Compound	Space group	System	experimental value	Theory	Result
Nb4Fe3Ge	Im-3m	double counting: fixed, bands: r2scan, kelvin: 600	-	r2SCAN+DMFT at 600 K with a fixed double counting	magnetic-ion character at the poorer band edge in DMFT, set to 0 if gapless or if a wide band determines the gap 0.00 %
ordered Zr0.5Ti0.5O2	C2/m, #12	-	Zr0.5Ti0.5O2 (alloy, Pbcn): band gap 3.65 eV (diffuse reflectance at room temperature)	hybrid DFT (HSE06)	computed E_g (direct) 5.11 eV
LaCr2B3	P-3m1, #164	-	-	DFT (r2SCAN)	largest site-resolved magnetic moment 2.94 Bohr magnetons; J_s 0.00 T; energy change from FM to the most stable non-FM ordering -415.9 meV per magnetic atom
Ba2Ge2Bi	C2/m, #12	-	-	DFT (r2SCAN)	crystallographic density D_x 5.91 g/cm³; ΔE vs. competing phases 83 meV atom⁻¹; atomisation energy per atom 3.56 eV/atom; N(E_F) 0.18 per eV per atom
SrAlSbO4	P21/c, #14	-	-	DFT (r2SCAN)	mean atomic volume 14.2 A^3/atom
Ni4AgZn4Al	P4/m	-	-	r2SCAN+rVV10	net magnetization 0.00 μB/atom
CuZnAlSe3	C2221, #20	-	-	hybrid DFT (HSE06)	computed electronic band gap 2.20 eV
Hf3MoN6	Ia-3, #206	-	-	r2SCANh	computed electronic band gap 1.45 eV